| formula | symmetry | case | functional | remark | result | experiment |
|---|---|---|---|---|---|---|
| anti-CdCl2-type Cs$_{2}$O | - | - | r²SCAN+rVV10 | - | computed min. direct gap 2.17 eV | smallest direct gap 2.2 eV (powder, 4.2 K, optical absorption) |
| Co$_{2}$TaGa | Fm$\bar{3}$m | double counting: fixed, kelvin: 600 | PBEsol+DMFT at 600 K with a fixed double counting, paramagnetic | - | DMFT spectral gap in the paramagnetic state 0.0 eV; DMFT mass enhancement 1.9; γ per formula unit (DMFT) 21.8 mJ/(mol K²); largest long-lived local moment along one axis in paramagnetic DMFT 0.5 μB; largest instantaneous local magnetic moment along one axis from DMFT 1.46 μB | - |
| Ni$_{3}$Os$_{2}$Ir$_{4}$ | P4/mmm | - | r2SCAN meta-GGA | - | maximum local magnetic moment 0.42 μB; magnetization 0.13 T; unsigned degree of spin polarisation at E$_{F}$ 2 %; energy by which FM order is favored over the best competing order 5 meV per magnetic atom | - |
| LiTm(TeO3)2 | R3 | - | r²SCAN+rVV10 | 4f levels left out | computed min. direct gap 3.98 eV | - |